{"formula": "thortveitite-type indium germanate", "case": "under biaxial strain of -2.4% in the (100) plane", "xc": "GGA-PBEsol", "volume [Å³/atom]": 12.8, "expt.": "unstrained In2Ge2O7 (C2/m): volume = 12.54 Å³/atom (diffraction)"}
{"formula": "VHfTaS6", "sg": "R3", "case": "on the lattice of VHfTaSe6", "xc": "v2-sregTM", "net moment [μB/atom]": 0.22}
{"formula": "rhombohedral Li3WO3H3", "sg": "R3", "xc": "GGA-PBEsol", "calculated band gap [eV]": 3.43}
{"formula": "tetragonal UCuP2", "sg": "I4/mmm", "xc": "HSE", "volume [Å³/atom]": 17.0}
{"formula": "orthorhombic Al2PAs", "sg": "Pmn2_1", "case": "-2.4% uniaxial strain parallel to [010]", "xc": "GW (G0W0 from HSE06)", "calculated band gap [eV]": 2.32}
{"formula": "rhombohedral Al5N2PAs2", "sg": "R3m", "xc": "GGA-PBEsol", "volume [Å³/atom]": 16.9}
{"formula": "Ga2AlN2Sb", "sg": "P63mc", "case": "at 1 GPa", "xc": "r²SCAN+D3(BJ)", "change in volume [%]": -1.632}
{"formula": "triclinic C18H15BrF3NO", "sg": "P1", "xc": "HSE06+D3(BJ)", "remark": "doubtful: it includes the strain energy of another functional's geometry", "energy of formation [eV/atom]": -0.27}
{"formula": "monoclinic K6GaBAs4", "sg": "C2", "xc": "r²SCAN", "calculated band gap [eV]": 1.52}
{"formula": "triclinic Rb2Al2Se3S", "sg": "P1", "case": "at 2 gigapascals", "xc": "MACE-MPA-0 (machine-learned potential)", "volume [Å³/atom]": 28.7}
{"formula": "tetragonal MgY2Ag", "sg": "P4mm", "xc": "r²SCAN", "density of states within about 0.2 eV of the Fermi level [states/eV per atom]": 1.230, "mean Fermi velocity [10⁵ m/s]": 2.575, "energy relative to the P4/mmm structure [meV/atom]": 108.6}
{"formula": "monoclinic C7H10O5", "sg": "P2_1", "xc": "PET-OMAD-S+D3(BJ) (machine-learned potential)", "remark": "without LO-TO splitting", "top optical phonon [cm-1]": 3068}
{"formula": "hexagonal tungsten diselenide (WSe2)", "sg": "P-6m2", "case": "at 8 gigapascals", "xc": "LDA", "volume [Å³/atom]": 19.1, "expt.": "WSe2 (P63/mmc) at ambient pressure: volume = 20.15 Å³/atom (diffraction)"}
{"formula": "Cu8Sn3", "sg": "C2/m", "xc": "HSE", "volume [Å³/atom]": 14.9}
{"formula": "MoTi2C", "sg": "Cmcm", "xc": "WC", "remark": "doubtful: it includes the strain energy of another functional's geometry", "energy of formation [eV/atom]": -0.36}
{"formula": "rhombohedral NaBe2Zn2P3", "sg": "R3m", "case": "R3m atomic arrangement with 50% mixed pairs", "xc": "HSE", "calculated band gap [eV]": 0.96}